When Co3BeSi4 (R3m) is calculated with r²SCAN, the density ρ is 5.37 g/cm^3, the cohesive energy per atom is 4.95 eV atom⁻¹ and the N(EF) is 0.456 per eV per atom.
When AgInS2 (R-3m) is calculated with r²SCAN+rVV10 with independent particles and HSE06's gap, where absorption reaches 1 per μm (remark: by direct transitions alone, 0.92 eV above the indirect gap), the E(α = 1 μm⁻¹) is 2.90 eV.
When Rb5Li4Mg6H7F14 (Cmmm) is calculated with r²SCAN+rVV10, the density ρ is 3.37 g/cm^3 and the cohesive energy per atom is 3.85 eV atom⁻¹.
We ran r²SCAN on TiWC2 (R-3m) and found that its net transport spin polarization along the majority-spin direction is 0.00 %, its lowest Drude plasma frequency in any crystal direction is 4.96 eV, its max. eigenvalue of the ωp tensor is 6.01 eV, its resistivity–mean free path product is 10.3 10⁻¹⁶ Ω m², its (ρλ)_min (best transport axis) is 9.2 10⁻¹⁶ Ω m² and its ρ0λ along the worst transport axis is 13.5 10⁻¹⁶ Ω m².
We ran r²SCAN on the (01-13) Na2BaS2 surface (P-3m1) and found that its surface formation energy is 0.40 J/m^2.
When Ag2CdGa12Te20 (R3) is calculated with r²SCAN+rVV10, the heat of formation is -0.34 eV atom⁻¹.
We ran HSE on Mo5Si2N4Te6S2 (P3) and found that its calculated direct band gap is 1.68 eV, its calculated band gap in the presence of spin-orbit coupling is 1.33 eV, its density ρ is 5.98 g/cm^3 and its E_hull (compound itself excluded from the hull) is 43 meV atom⁻¹.
When Ag3Sn (Pm-3m) is calculated with r²SCAN+rVV10, the net transport spin polarization along the majority-spin direction is 0.00 %, the rms Fermi velocity is 12.76 10⁵ m/s, the lowest Drude plasma frequency in any crystal direction is 8.22 eV, the resistivity–mean free path product is 9.4 10⁻¹⁶ Ω m², the (ρλ)_min (best transport axis) is 9.4 10⁻¹⁶ Ω m² and the ρ0λ along the worst transport axis is 9.4 10⁻¹⁶ Ω m².
When Sr3Mg6Sn2Si3 (P63/m) is calculated with r²SCAN, the net magnetic moment μ is 0.00 μB/atom.
When BIBO (BiB3O6) is calculated with r²SCANh, the cell volume per atom is 11.3 Å^3/atom. Experimentally, it has a volume of 11.13 Å³/atom (diffraction).
When Ba2BiH2 (I4/mmm) is calculated with a learned potential, on a structure that the potential relaxed and DFT didn't, the V_MLIP (MLIP-relaxed geometry, not DFT-relaxed) is 27.30 Å^3/atom, the ΔEf with both energy and relaxation from an ML potential instead of DFT is -0.788 eV atom⁻¹ and the MLP-predicted formation energy with respect to competing phases for a structure relaxed by the MLP only, without DFT is 6 meV atom⁻¹.
When the (130) Hf2TiPt2AuZn3 surface (Cmcm) is calculated with GGA-PBEsol, the surface formation energy is 1.69 J/m^2.